Computed values

Task: estimate the PBEsol result for a neutral Si interstitial in In2SiO5 [P-1] (32-atom cell, from the pure elements).
Answer: formation energy 2.6 eV

Q: What does PBEsol give for Cd2 Pb3 S5 [C2/m]?
A: The formation energy is -0.5 eV/atom.

Q: What does r²SCAN-L give for the point defect Nb(Co) in CsCl-type CoSi (25% Nb)?
A: The DOS within ~0.4 eV of E_F is 0.481 states/eV per atom and the spin polarization near E_F is -6.80 %.

Task: estimate the PBEsol result for V substituting for Pt (site 2 of 2) in FePt3 [P4/mmm] (1 in 24) (remark: doubtful).
Answer: substitution energy E_sub -1.1 eV

Task: estimate the BEEF-vdW result for the (10-10) surface of AcOH [R-3m] (4.8 Å film).
Answer: CBM depth below vacuum 2.8 eV

Q: What does MACE-MPA-0 (machine-learned potential) give for Al4 Cu2 Ni1 Pt1 [P4/mmm]?
A: The V/N is 13 Å3/atom.

Measurements on undoped MoO3 (Pnma) find a band gap of 2.8 eV (powder, diffuse reflectance).
Task: estimate the SCAN0 result for the point defect Li(Mo) in α-MoO3 [Pnma] (12.5% Li) (remark: doubtful).
Answer: calculated maximum bandgap in the neighbourhood of the Fermi energy 2.591 eV

Task: estimate the PBEsol result for C1 Mo1 V1 (11-20) [P3m1] (7.4 Å film).
Answer: surface energy per unit area 3.7 J/m^2

Task: estimate the PET-OMat-S (machine-learned potential) result for Co1 Cu1 Sn6 [R-3].
Answer: V/N 24 Å3/atom

Task: estimate the r²SCAN result for Cu1 Gd1 In1 (10-10) [P-62m] (12.8 Å film).
Answer: workfunction 3.2 eV

Task: estimate the r²SCAN result for Cu1 Fe1 Pd3 (100) [Cmcm] (5.8 Å film).
Answer: net magnetization 0.9 μ_B/atom

Task: estimate the r²SCAN result for As1 K1 Li2 [R-3m].
Answer: V/N 24 Å3/atom